| crystal | symmetry | case | theory | remark | result | lab value |
|---|---|---|---|---|---|---|
| Sn4NiMn3Lu2 | C222 | - | r²SCAN | doubtful | energy of formation -0.23 eV per atom | - |
| Al2CuMo | P4/mmm | - | SevenNet-l3i5 (machine-learned potential) | without LO-TO splitting | top optical phonon 343 cm⁻¹ | - |
| Y2Co3Al | R-3m | - | PBEsol+DMFT | - | largest lasting moment of a d shell in the paramagnet 0.252 μB; largest instantaneous moment of a d shell 1.444 μB; mass enhancement of the quasiparticles 1.452 | - |
| PdPtTiMg | F-43m | - | WC | - | volume 15.4 Å³ per atom | - |
| Ca6SnO8 | Fm-3m | - | GGA-PBEsol | - | elastic constant C44 66.33 GPa; Poisson's ratio (Hill average) 0.235; longitudinal speed of sound in a polycrystal 7.220 km/s; transverse speed of sound in a polycrystal 4.248 km/s; elastic Debye temperature 578.0 K | - |
| AuZrCl6 | P-1 | ε_biax = -3% in the (010) plane | r2SCAN+D3(BJ) | - | lowest optical phonon at the zone centre (negative if imaginary) 59.99 cm⁻¹ | - |
| GeTe | P3m1 | - | r²SCAN | - | density of states within about 0.4 eV of the Fermi level 0.107 states/eV per atom | - |
| RuPdNi2 | P4/mmm | - | r2SCAN+rVV10 | doubtful: a missing or small moment may come from starting with too little spin, or none | energy of formation 0.25 eV per atom | - |
| Zn4YBa | Immm | at the lattice parameters of CaYZn4 | r²SCAN | - | mean distance to the nearest neighbour 2.722 Å; mean distance from the Ba site to its 12 nearest neighbours 3.171 Å | - |
| Zn2BeMgTe4 | R3m | ε_biax = -0.8% in the (10-10) plane | HSE06 | - | volume 28.2 Å³ per atom | - |
| HfGeO4 | Pmmm | - | GGA-PBEsol | - | volume 11.1 Å³ per atom | HfGeO4 (I41/a): volume = 10.34 Å³/atom (diffraction) |
| ScHfP2 | R-3m | - | HSE06 | doubtful: it includes the strain energy of another functional's geometry | energy of formation -1.58 eV per atom | - |